Computed values

compound  symmetry  system  expt.  method  remark  result
Hf$_{4}$TaSe$_{5}$Te$_{5}$  P3m1  neutral hafnium vacancy defect (site 2 of 4), 45-atom supercell  -  HSE06+D3(BJ)  doubtful: the cell's symmetry or starting geometry may have kept it from a lower structure  density of states N(E) averaged over approximately E$_{F}$ ± 0.4 eV 0.205 states/eV per atom
Sr$_{2}$LaRh$_{4}$Sb$_{3}$  P-4m2  neutral strontium vacancy defect, 30-atom supercell  -  PBEsol  -  density of states N(E) averaged over approximately E$_{F}$ ± 0.4 eV 0.638 states/eV per atom
Ca$_{3}$PtZn$_{3}$  P-1  iron on the platinum site, substituted fraction x = 1/4  -  r2SCAN  -  density of states N(E) averaged over approximately E$_{F}$ ± 0.4 eV 0.591 states/eV per atom; spin polarization near the Fermi level -4.77 %; net magnetic moment of the simulation cell (spin only) 2.28 μ_B; max. atomic spin moment m$_{s}$ 2.842 μ_B
Cu4O3  I41/amd  -  ordered moment 0.46 μB (single crystal, for Cu, single-crystal neutron diffraction)  WC  -  density of states N(E) averaged over approximately E$_{F}$ ± 0.4 eV 0.455 states/eV per atom; spin polarization near the Fermi level 3.54 %; max. atomic spin moment m$_{s}$ 0.231 μ_B
TiNb3CN3  Pm-3m  neutral Nb-on-Ti antisite, 32-atom cell  -  HSE06  -  density of states N(E) averaged over approximately E$_{F}$ ± 0.4 eV 0.372 states/eV per atom
δ-MoN  P6$_{3}$mc  iron on the molybdenum site (site 1 of 2), substituted fraction x = 1/16  -  rMS-RPBEl  -  density of states N(E) averaged over approximately E$_{F}$ ± 0.4 eV 0.395 states/eV per atom; spin polarization near the Fermi level -0.57 %; net magnetic moment of the simulation cell (spin only) 2.024 μ_B; max. atomic spin moment m$_{s}$ 2.767 μ_B
SbS  Cm  -  -  OFR2  doubtful  density of states N(E) averaged over approximately E$_{F}$ ± 0.4 eV 0.137 states/eV per atom
SrCaPd$_{6}$Ga  Cm  -  -  r²SCAN+rVV10  -  density of states N(E) averaged over approximately E$_{F}$ ± 0.4 eV 0.342 states/eV per atom